Computed values

crystal & symmetry & system & method & remark & result & measured \\
\hline
AuCuSn$_{2}$ & P$\bar{3}$1m, #162 & - & DFT (PBE) & - & DOS within ~0.4 eV of E$_{F}$ 0.340 states/eV per atom & - \\
FePtPdNi & Pmmm, #47 & +1.5% (010) biaxial strain, out-of-plane dimension fixed & LAK & - & DOS within ~0.2 eV of E$_{F}$ 0.542 states/eV per atom; average Fermi velocity 4.213 10⁵ m/s; degree of spin polarisation around E$_{F}$ -61.73 %; highest spin moment of any atom 3.503 Bohr magnetons & - \\
ScNbO$_{4}$ & Pmn2$_{1}$, #31 & under uniaxial strain of -2% in the [001] direction & DFT (PBEsol) & - & unit-cell edge length a 3.384 Å; b 7.650 Å; unit-cell parameter c 5.200 Å; density 4.980 g/cm³; ⟨d$_{NN}$⟩ 1.958 Å; shortest O–X distance (X in the first shell) 1.840 Å & - \\
AlBN$_{2}$ & Cm, #8 & - & PW91 & - & atomic volume 9 Å3/atom & - \\
W$_{4}$Mo$_{3}$ & Fmmm, #69 & - & PET-OMat-S (machine-learned potential) & - & formation energy 0.0 eV per atom & - \\
Cu$_{2}$CdSnO$_{4}$ & C2/m, #12 & under biaxial strain of -1.5% in the (001) plane & DFT (PBEsol) & - & atomic volume 14 Å3/atom & - \\
CdInAlO$_{4}$ & R3m, #160 & under uniaxial strain of -2% in the [0001] direction & PET-OMAD-S (machine-learned potential) & - & atomic volume 12 Å3/atom & - \\
Sr2LaNbO6 & Pmm2 & +3% biaxial strain in the (001) plane & PET-OMat-S (machine-learned potential) & - & strain-induced change in total energy 8.981 meV per atom; average in-plane normal stress (+ tensile, − compressive) 2.448 GPa & - \\
GeS & P63mc & - & DFT (LDA) & without LO-TO splitting & highest phonon wavenumber at q = 0 (without LO–TO splitting) 337 1/cm & - \\
LiBaVF6 & P-31c & - & DFT (r2SCAN) & - & theoretical band gap on the k-point mesh, which may exceed the true gap (0 if below 0.1 eV) 1.10 eV & - \\
KAlSnO$_{4}$ & P31c, #159 & - & rSCAN & doubtful & hole effective mass (harmonic mean over directions) 2.872 m₀ & - \\
La5Pb3 & P63/mcm & - & DFT (PBE) & - & density 7.692 g/cm³; ⟨d$_{NN}$⟩ 3.340 Å; unit-cell edge length a 9.624 Å; unit-cell parameter c 7.084 Å; mean distance d$_{avg}$ of the 11 nearest atoms from the Pb site 3.616 Å & - \\
MnGa$_{4}$ & Im$\bar{3}$m, #229 & +2.4% (001) biaxial strain, out-of-plane dimension fixed & DFT (PBE) & - & highest spin moment of any atom 1.574 Bohr magnetons & unstrained MnGa4 (cubic PtHg4 type, Im-3m): ordered moment = 0.8 μB (for Mn, 1.5 K, neutron powder diffraction) \\
PtCoAl$_{2}$ & P4/mmm, #123 & - & LAK & - & theoretical band gap E$_{g}$ 0.0 eV & - \\
GaAl$_{2}$As$_{3}$ & P3m1, #156 & under uniaxial strain of -0.8% in the [1$\bar{1}$00] direction & DFT (PBEsol) & - & theoretical band gap E$_{g}$ 1.0 eV & - \\
ZrTaPtZn & P4mm & - & rSCAN & - & DOS within ~0.2 eV of E$_{F}$ 0.832 states/eV per atom; average Fermi velocity 4.176 10⁵ m/s & - \\